Computed values

Ag2I3 [R-3c]
functional: r2SCAN
E_f: -0.33 eV per atom

NiFeZnO4 [Imma]
functional: PBEsol
remark: doubtful: it includes the strain energy of another functional's geometry
E_f: -1.24 eV per atom

SiO2 [Ima2], uniaxial strain ∥ [100]: +2%
functional: PBE
calculated E_g (direct): 5.918 eV
observed: unstrained SiO2 (P42/mnm): optical gap 8.75 eV (single crystal, 290 K, optical absorption threshold)

zinc-blende GeC [F-43m]
functional: r2SCAN
V/N: 11.9 Å3/atom

Ni2FeMn [P4/mmm]
functional: r2SCAN
remark: not the ground state
DOS at E_F: 0.571 states/eV per atom
spin polarization ratio near the Fermi energy: -51.31 %
maximum atom-resolved spin moment: 3.545 μB

tetragonal rutile VO2, -2.4% (001) biaxial strain
functional: rev-vdW-DF2
magnetic moment: 0.33 μB per atom

Zr2PbBaO6 [Pm]
functional: PBEsol
conduction-band effective mass: 0.70 m₀

Pd [Fm-3m]
functional: MEAM (force field)
V/N: 14.7 Å3/atom
observed: volume 14.75 Å³/atom (diffraction)